Simulation summary

HfBi12O20 in #197 by DFT (PBEsol) -> cell volume per atom 16 Å^3/atom
HgAuLa2Si2 in #187 by SevenNet-0 (machine-learned potential) -> lowest zone-center optical phonon frequency (negative if imaginary) 42.91 cm-1
orthorhombic VCaO3 in #62 by r2SCAN meta-GGA -> a 5.328 Å, b lattice parameter 7.496 Å, c-axis length 5.292 Å, calculated density 4.369 g cm⁻³, average nearest-neighbor distance 1.999 Å; vs lab value: b = 7.521 Å (on the paper's own axes), density 4.291 g/cm³ (perovskite type, X-ray cell volume)
ZnPbSSe in #160 by r²SCAN+rVV10 -> electron effective mass m* 0.69 m_0
AgC5N6H3 in #14, +2.4% axial strain along [001] at fixed cross-section by DFT-LDA -> calculated bandgap energy 1.4 eV
Cu3VSe2Te2 in I-4m2 by PBEsol0 (remark: doubtful: it includes the strain energy of another functional's geometry) -> ΔE relative to the Cmm2 configuration 5.437 meV/atom
Ga2CoMgCa in #123 by PET-OMat-S (machine-learned potential) -> cell volume per atom 20 Å^3/atom
NpPt2Ge2 in I4/mmm by MACE-MPA-0 (machine-learned potential) (remark: not the ground state) -> cell volume per atom 19 Å^3/atom
NaH2I in #11 by rev-vdW-DF2 -> cell volume per atom 24 Å^3/atom
SnMnTl2Te4 in #121, +2% (001) biaxial strain, out-of-plane dimension fixed by evGW0@r²SCAN -> calculated bandgap energy 1.3 eV
ordered Mg0.25Zn0.75Se in #8 by r2SCAN meta-GGA -> electron effective mass m* 0.15 m_0
Mn3Zr5 in #123 by SCAN+rVV10 -> electronic density of states near the Fermi level (within about 0.2 eV) 0.907 states/eV per atom
TiV2Si2C5 in #156, (0001) plane strained biaxially by -0.5% by DFT (PBEsol) -> energy relative to the unstrained structure 0.738 meV/atom, mean biaxial stress (tension positive) -2.034 GPa
C8H7ClO2Ru in #2, under 2 GPa by rVV10 -> calculated min. direct gap 2.395 eV
B2Al2NP3 in #156 by SevenNet-0 (machine-learned potential) -> C44 34.11 GPa, Hill-averaged Poisson ratio 0.337, estimated Vickers hardness (empirical correlation) 5.741 GPa, polycrystalline longitudinal elastic wave velocity vl 7.448 km s⁻¹, polycrystalline transverse sound velocity 3.691 km s⁻¹, elastic Debye temperature θD 517.0 K
AuAg2Pt3Mg6Ba3 in #42, (010) plane strained biaxially by +3% by r2SCAN meta-GGA -> cell volume per atom 25 Å^3/atom
Rb2CaMgSb2 in P-4m2 by optB88-vdW -> hole effective mass mh* harmonically averaged over directions 0.832 m_0, Voigt–Reuss–Hill shear modulus 10.75 GPa, E_VRH 27.73 GPa, C11 44.13 GPa, C12 11.05 GPa
Mn2CaCs2Te4 in #12, (010) plane strained biaxially by +1.6% by r2SCAN meta-GGA -> a 17.51 Å, b lattice parameter 4.526 Å, c-axis length 9.156 Å, calculated density 4.475 g cm⁻³, average nearest-neighbor distance 3.030 Å, d_min(Te–first shell) 2.692 Å
Ga5In2P5Sb2 in #160, under 1.5 GPa by r2SCAN meta-GGA -> cell volume per atom 24 Å^3/atom
AlGa2In3P6 in #6, shear strain of +4.5% between the [010] and [100] directions by HSE06@PBE -> calculated bandgap energy 1.8 eV
Si5CSn4 in #160 by PET-OMAD-S (machine-learned potential) -> Voigt–Reuss–Hill shear modulus 34.25 GPa, E_VRH 88.39 GPa, C11 118.4 GPa, C12 43.96 GPa, C13 41.86 GPa, C33 141.5 GPa
MoCrC2 in #187 by r2SCAN meta-GGA -> electronic density of states near the Fermi level (within about 0.2 eV) 0.256 states/eV per atom, avg. Fermi velocity vF 4.299 10⁵ m/s, Voigt–Reuss–Hill shear modulus 241.9 GPa, E_VRH 591.5 GPa, C11 617.4 GPa, C12 208.3 GPa
double perovskite TaLa2LiO6, under 12 GPa by r2SCAN meta-GGA -> cell volume per atom 12 Å^3/atom
C10H6Tl2F4N4 in #12, under 2 GPa by rVV10 (remark: without LO-TO splitting) -> top zone-centre optical mode 3203 cm-1